{"compound": "BNbO₄", "space_group": "F4̄3m, cubic", "system": "+1% (001) biaxial strain", "method": "DFT (PBEsol)", "theoretical E_gap [eV]": 4.4}
{"compound": "BiIn₆Sb₂Te₂Se", "space_group": "C2/m, monoclinic", "method": "HSE06 hybrid DFT", "theoretical E_gap [eV]": 0.0}
{"compound": "CaCu2AgZn2", "space_group": "P-3m1", "method": "DFT (PBEsol)", "theoretical E_gap [eV]": 0.0}
{"compound": "In₂SSe₂", "space_group": "Cm, monoclinic", "method": "DFT (PBEsol)", "theoretical E_gap [eV]": 0.7}
{"compound": "Ru₂LaSiAs", "space_group": "I4mm, tetragonal", "system": "-1% (001) biaxial strain", "method": "PBEsol+DMFT", "theoretical E_gap [eV]": 0.0}
{"compound": "ordered SrBr₀.₂₅Cl₁.₇₅", "space_group": "P4̄3m, cubic", "method": "DFT (PBEsol)", "theoretical E_gap [eV]": 4.9}
{"compound": "CoAsO4", "space_group": "C2/m", "system": "at 4 GPa", "method": "evGW0@PBEsol", "theoretical E_gap [eV]": 2.9}
{"compound": "OsY", "space_group": "P6₃/mmc, hexagonal", "method": "HSE06 hybrid DFT", "theoretical E_gap [eV]": 0.0}
{"compound": "Ga5P2Sb3", "space_group": "Imm2", "system": "on the lattice of In5P2Sb3", "method": "HSE06 hybrid DFT", "theoretical E_gap [eV]": 0.0, "experiment": "GaP0.40Sb0.60 (alloy, zinc blende, F-43m): band gap = 1.04 eV (film, 300 K, spectroscopic ellipsometry)"}
{"compound": "rhombohedral Al4C3", "space_group": "R-3m", "system": "-1.5% uniaxial strain along [1-100], other dimensions held", "method": "HSE06 hybrid DFT", "theoretical E_gap [eV]": 2.0, "experiment": "unstrained Al4C3 (R-3m): band gap = 3.0 eV (approximate value)"}
{"compound": "AlCu3", "space_group": "R-3m", "method": "HSE06 hybrid DFT", "theoretical E_gap [eV]": 0.0}
{"compound": "ordered Si₀.₅Ge₀.₅", "space_group": "P6̄m2, hexagonal", "method": "LAK", "theoretical E_gap [eV]": 0.9, "experiment": "Si0.5Ge0.5 (alloy, amorphous): optical gap = 1.45 eV (film, hydrogenated a-Si,Ge:H, about 50 at.% Ge, glow discharge, Tauc plot)"}